At the PBEsol level, ordered Hf0.5Ti0.5Au (space group P4mm, no. 99) (at 2.5 GPa) (remark: without LO-TO splitting) shows an ω_max(Γ) of 261 cm⁻¹.

At the HSE06 level, Hf2RuZn (space group Fm-3m, no. 225) shows a N(E) within ~0.2 eV of EF of 0.316 states/eV per atom, an average vF of 4.077 10⁵ m/s, a Hill-averaged shear modulus GH of 66.12 GPa, a Hill-averaged Young's modulus of 174.5 GPa, an elastic constant C11 of 232.4 GPa and an elastic constant C12 of 125.8 GPa.

At the HSE06 level, CaSnAs2 (space group I-42d, no. 122) shows a calculated Eg (direct) of 1.447 eV and a direction-averaged hole mass mh (harmonic mean) of 0.344 m_0.

At the HSE06 level, Zr4Si2CN (space group P-3m1, no. 164) (-2.25% biaxial strain in the (0001) plane) (remark: without LO-TO splitting) shows an ω_max(Γ) of 612 cm⁻¹.

According to r2SCAN, Ni2TaPO7 (space group Cm, no. 8) (remark: not the ground state) has a total magnetic moment per atom of 0.36 μ_B/atom.

At the WC level, gamma′-Ni3Al (space group Pm-3m, no. 221) (+1.6% biaxial strain in the (001) plane, other dimensions held) shows a calculated band-gap energy of 0.00 eV. When unstrained Ni3Al (Cu3Au type, Pm-3m) is measured, the band gap is 0 eV (a metal, no gap).

At the LDA level, SrO2 (space group Pna21) (on the lattice of CaO2) shows a calculated band-gap energy of 3.66 eV.

According to r2SCAN, In2BiSbS6 (space group Pmn21, no. 31) (+1.5% biaxial strain in the (100) plane) has a strain energy per atom of 1.747 meV atom⁻¹ and a mean biaxial stress (tension positive) of 0.734 GPa.

At the PET-MAD-S 1.6 (machine-learned potential) level, W4SiC3 (space group Fmm2) shows a bulk modulus K of 321 GPa.

At the MS-PBEl level, BaCa2P2 (space group P-3m1, no. 164) shows an atomic volume of 31.7 Å3/atom.

At the PBEsol level, ordered Rb2S0.5Se0.5 (space group P4/mmm, no. 123) shows a conduction-band effective mass of 0.32 m_0.

At the LDA level, InAl2GaAsBi3 (space group Pm) (at 2 GPa) shows an atomic volume of 28.7 Å3/atom.

According to r2SCAN, Y2Mn2IrRuGe4 (space group C222, no. 21) has a total magnetic moment per atom of 0.62 μ_B/atom.

At the r²SCAN+rVV10 level, Mo3Mn3Ir3SiGe2 (space group Imm2, no. 44) (remark: doubtful) shows a total magnetic moment per atom of 0.52 μ_B/atom.

At the PET-OMat-S (machine-learned potential) level, Ca3LaFe4C4 (space group I4mm, no. 107) shows a Hill-averaged shear modulus GH of 48.77 GPa, a Hill-averaged Young's modulus of 114.2 GPa, a highest Γ-point phonon frequency of the simulation cell of 622.8 cm⁻¹, a formation energy referenced to the P4/nmm phases of CaFeC and LaFeC of 3.068 meV atom⁻¹, a Poisson's ratio (Hill) of 0.171 and a longitudinal sound velocity vl (polycrystalline) of 5.270 km/s.

At the HSE06 level, D019 WCo3 (space group P63/mmc) (-3% biaxial strain in the (0001) plane) shows a N(E) within ~0.2 eV of EF of 0.191 states/eV per atom, a near-EF spin polarization of -26.06 % and a maximum atom-resolved spin moment of 1.133 μ_B.

At the HSE06 level, Ga2AlSb3 (space group Cm, no. 8) shows a calculated band-gap energy of 0.92 eV.

According to HSE06, V6RuMo (space group Amm2) has a N(E) within ~0.2 eV of EF of 0.836 states/eV per atom.

According to SOGGA11, SrMg2P2 (space group I4/mmm, no. 139) has a direction-averaged hole mass mh (harmonic mean) of 0.497 m_0, an elastic constant C11 of 106.4 GPa, an elastic constant C12 of 6.13 GPa, an elastic constant C13 of 17.04 GPa and an elastic constant C33 of 72.86 GPa.

At the PBEsol level, SrTiSb (space group I4/mmm, no. 139) (+0.5% biaxial strain in the (110) plane) (remark: without LO-TO splitting) shows an ω_max(Γ) of 224 cm⁻¹.

According to HSE06, RbNa2AgO2 (space group Pnnm) has a calculated band-gap energy of 3.10 eV.

At the PBEsol level, V3Mo3Sn2 (space group R32, no. 155) (on the lattice of V3Mo3Ge2) shows an electrical resistivity at 300 K of 33.9 μΩ-cm.

At the rigid-ion Morse (force field) level, Ruddlesden-Popper Ba2ZrO4 (-4.5% biaxial strain in the (001) plane) shows an atomic volume of 15.9 Å3/atom. In experiments on unstrained Ba2ZrO4 (I4/mmm), the volume is 17.16 Å³/atom (diffraction).

According to rVV10, PNO2F6 (space group Cmmm, no. 65) has a Hill-averaged shear modulus GH of 9.33 GPa, a Hill-averaged Young's modulus of 24.64 GPa and a Poisson's ratio (Hill) of 0.320.

At the PET-OMat-S (machine-learned potential) level, Hf3Ag (space group P4/mmm, no. 123) shows an elastic constant C44 of 73.06 GPa, a Poisson's ratio (Hill) of 0.305, a longitudinal sound velocity vl (polycrystalline) of 3.712 km/s, a transverse elastic wave velocity in the polycrystal of 1.965 km/s and a Debye temperature from elastic wave velocities of 237.0 K.

At the r2SCAN level, Fe5Ga (space group Cmmm, no. 65) (-1.6% biaxial strain in the (001) plane) shows a minimum optical phonon frequency ω_min at the Γ point (imaginary modes negative) of 121.7 cm⁻¹.

At the rev-vdW-DF2 level, HfTeS4 (space group C2/m) shows an atomic volume of 23.4 Å3/atom.

According to LDA, Sc3AlO (space group Pm-3m, no. 221) has a N(E) within ~0.4 eV of EF of 0.659 states/eV per atom.

According to HSE06, KIn4 (space group I4/mmm) has a calculated band-gap energy of 0.00 eV.

At the r²SCAN+D3(BJ) level, AgCOBr (space group Pmn21, no. 31) shows a minimum optical phonon frequency ω_min at the Γ point (imaginary modes negative) of 33.20 cm⁻¹.

At the LDA level, ordered In0.5Ga0.5Sb (space group R3m, no. 160) shows an atomic volume of 30.8 Å3/atom.

According to PBEsol, rock-salt SrO (space group Fm-3m, no. 225) (+1.5% uniaxial strain along [001]) (remark: without LO-TO splitting) has an ω_max(Γ) of 214 cm⁻¹. Experimentally, unstrained SrO (Fm-3m) has a highest zone-centre phonon of 224.2 cm⁻¹ (TO mode).